Computed values

| Crystal | Space group | Case | Functional | Remark | Result | experiment |
|---|---|---|---|---|---|---|
| tetragonal ordered Zr3In0.25Al0.75 | P4/mmm | - | DFT (r2SCAN) | - | C_abs/V of a small sphere in water (400–700 nm) 14 μm²/μm³; C_abs/V of a small sphere in water (700–1350 nm) 4.3 μm²/μm³ | - |
| monoclinic Cs2Li2PaSe4 | C2/m | - | r2SCAN+rVV10 | - | average volume of cesium atoms by Bader partitioning 37.9 Å^3; average volume of lithium atoms by Bader partitioning 3.7 Å^3; average volume of protactinium atoms by Bader partitioning 21.7 Å^3; average volume of selenium atoms by Bader partitioning 39.8 Å^3 | - |
| Rb3LaEr2Te6 | C2/m | - | r2SCAN+rVV10 | - | volume per atom 38 A^3/atom | - |
| monoclinic C3Sn3Ta2Y4 | C2/c | recoil-free γ-ray resonance absorption by tin-119 | DFT (r2SCAN) | - | average Mössbauer isomer shift (IS) referenced to CaSnO3 or SnO2 2.08 mm/s | - |
| hexagonal AlHPuSi | P-6m2 | - | DFT (r2SCAN) | - | Im ε_inter at ħω = 3 eV 17; Im ε_inter at ħω = 5 eV 12 | - |
| cubic CuGaIrZn | F-43m | - | DFT (r2SCAN) | - | C_abs/V of a small sphere in water (400–700 nm) 28 μm²/μm³; C_abs/V of a small sphere in water (700–1350 nm) 3.4 μm²/μm³ | - |
| triclinic AlMn8Sc3 | P1 | - | DFT (r2SCAN) | - | nearest-neighbour Mn–Mn distance 2.47 angstrom; Mn–Al nearest-neighbor distance 2.89 angstrom; Sc–Mn nearest-neighbor distance 2.94 angstrom | - |
| Y4SiAs2Se | I-4m2 | - | DFT (r2SCAN) | - | resistivity–mean free path product along the worst axis 84.1 ×10⁻¹⁶ Ω m² | - |
| trigonal Pd3S8V2 | P-3m1 | - | r2SCAN+rVV10 | - | mh* (ab plane) 2.3 mₑ; m*h,∥c 0.82 mₑ | - |
| orthorhombic BaKO4V | Pnma | - | DFT (r2SCAN) | - | volume per atom 17 A^3/atom | volume = 17.08 Å³/atom (diffraction) |
| hexagonal Ca2Ga3Rh | P63/mmc | - | DFT (r2SCAN) | - | Rh 4d PDOS per atom integrated over occupied states 8.5; centre of gravity of the occupied Rh 4d states with respect to the Fermi energy -2.28 eV; Ga 4s PDOS per atom integrated over occupied states 1.2; centre of gravity of the occupied Ga 4s states with respect to the Fermi energy -6.35 eV; Ga 4p PDOS per atom integrated over occupied states 2.6; centre of gravity of the occupied Ga 4p states with respect to the Fermi energy -2.73 eV | - |
| tetragonal Ca2NPtRh | P4/mmm | - | DFT (r2SCAN) | - | plasma frequency ωp 4.47 eV; Fermi-surface rms average of vF 5.54 ×10⁵ m/s; product of resistivity and mean free path 14.8 ×10⁻¹⁶ Ω m²; ωp,min 2.95 eV; plasma frequency along the direction where it is highest 6.52 eV; ρλ along the most favorable axis 7.80 ×10⁻¹⁶ Ω m² | - |
| monoclinic K3NdSe6Y2 | C2/m | - | r2SCAN+rVV10 shifted to the HSE06 gap | 4f levels left out | lowest photon energy with direct absorption coefficient α_dir ≥ 1 μm⁻¹ 3.44 eV; calculated E_onset − Eg 0.72 eV; lowest photon energy with direct absorption coefficient α_dir ≥ 10 μm⁻¹ 3.56 eV; direct contribution to the absorption coefficient at 589 nm 0.00 per μm; ideal solar cell efficiency for a 0.5 μm thick absorber with direct absorption only 1.3 % | - |
| tetragonal BIr2PdY | P4/mmm | - | DFT (r2SCAN) | - | bulk modulus 206 GPa | - |
| orthorhombic CuNiSbSe3 | P212121 | - | DFT (r2SCAN) | - | mh* (∥ a) 0.61 mₑ; m*h,∥c 0.98 mₑ; effective mass of holes in the b direction 1.3 mₑ | - |
| ThSiH | Cmcm | - | DFT (r2SCAN) | - | Th 6d PDOS per atom integrated over occupied states 2.7; centre of gravity of the occupied Th 6d states with respect to the Fermi energy -3.51 eV; Th 5f PDOS per atom integrated over occupied states 0.6; centre of gravity of the occupied Th 5f states with respect to the Fermi energy -2.06 eV; Si 3p PDOS per atom integrated over occupied states 2.7; centre of gravity of the occupied Si 3p states with respect to the Fermi energy -3.36 eV | - |